Calculated properties

Compound & Space group & Case & Theory & Remark & Result & measured \\
\hline
luzonite-type Ga$_{0.75}$In$_{0.25}$P & - & - & DFT (PBEsol) & - & atomic volume 21.4 A^3/atom & - \\
Al$_3$VO$_6$ & R3 & - & DFT (PBE) & - & largest local magnetic moment (spin contribution) 1.776 μB & - \\
copper indium ditelluride & R-3m & - & DFT (PBEsol) & - & calculated density 7.518 g/cm^3; mean distance to the closest neighbouring atom 2.817 Å; lattice parameter a 4.049 Å; average In-site bond length (6 nearest neighbors) 3.034 Å & CuInTe2 (chalcopyrite, I-42d): density 6.1 g/cm³ \\
CdSiN2 & P-6m2 & - & PBE+D3(BJ) & - & electronic density of states near the Fermi level (within about 0.2 eV) 0.468 states/eV per atom; ⟨v$_F$⟩ 3.966 10⁵ m/s & - \\
ordered Hf$_{0.25}$Ti$_{0.25}$Zr$_{0.5}$O$_2$ & I-42m & - & GW (G0W0@PBE) & - & theoretical energy gap 5.34 eV & - \\
cubic monostrontium ruthenate & Pm-3m & - & r2SCAN meta-GGA & - & DOS at the Fermi level 0.224 states/eV per atom; spin polarization near the Fermi level -65.75 %; largest local magnetic moment (spin contribution) 1.165 μB & SrRuO3 (Pnma): ordered moment 1.4 μB (for Ru, neutron powder diffraction) \\
ordered Sn$_{0.5}$GeSi$_{1.5}$N$_4$ & Pm & -2.4% biaxial strain parallel to (010) & DFT (PBE) & - & lowest optical-branch frequency at the BZ center (negative for an imaginary mode) 90.61 1/cm; ⟨ε$_∞$⟩ 5.051; static refractive index n(0) averaged over directions 2.247 & - \\
Pt$_7$Ir & Cmmm & - & DFT (PBEsol) & - & lattice parameter a 5.531 Å; b 11.04 Å; c-axis lattice parameter 3.906 Å; calculated density 21.69 g/cm^3; mean distance to the closest neighbouring atom 2.740 Å; smallest first-neighbour distance of platinum 2.733 Å & - \\
defect chalcopyrite cadmium selenogallate & - & -3% biaxial strain in (001), no Poisson relaxation & DFT-LDA & - & reciprocal of the direction-averaged inverse hole effective mass 0.259 mₑ & - \\
ordered WSe$_{1.5}$Te$_{0.5}$ & - & atomically thin sheet & DFT (PBE) & - & theoretical energy gap 1.40 eV & - \\
lead monoselenide & Fm-3m & using the PbS cell parameters & DFT (PBE) & without LO-TO splitting & maximum zone-center phonon frequency (no LO-TO splitting) 80 1/cm & unstrained PbSe (NaCl type, Fm-3m): zone-centre TO phonon 44 cm⁻¹ (77 K) \\
ordered In$_{0.75}$Ga$_{0.25}$Te$_{0.375}$Se$_{0.625}$ & Pm & -2% biaxial strain parallel to (001) & PBE+D3(BJ) & - & strain-induced change in total energy 5.669 meV atom⁻¹; mean in-plane normal stress in the tension-positive convention -1.531 GPa & - \\
ordered Mg$_{0.5}$Zn$_{0.5}$SiO$_3$ & Cm & - & DFT (PBE) & - & theoretical min. direct gap 1.934 eV & - \\
Pb4Ge3Sn & P3m1 & - & DFT (PBEsol) & - & electronic density of states near the Fermi level (within about 0.2 eV) 0.294 states/eV per atom & - \\
lutetium orthoaluminate & P6$_3$/mmc & - & r2SCAN meta-GGA & - & lattice parameter a 3.376 Å; c-axis lattice parameter 11.49 Å; calculated density 7.319 g/cm^3; mean distance to the closest neighbouring atom 1.925 Å; smallest first-neighbour distance of aluminum 1.820 Å; longest Al bond length in the first coordination shell 1.949 Å & a = 3.614, c = 10.5 Å; LuAlO3 (perovskite, Pnma): density 8.3 g/cm³ (single crystal, Ce-activated) \\
titanium(IV) oxide & P6$_2$22 & - & DFT (PBE) & - & energy difference ΔE with respect to the P3121 phase 0.00 meV atom⁻¹ & - \\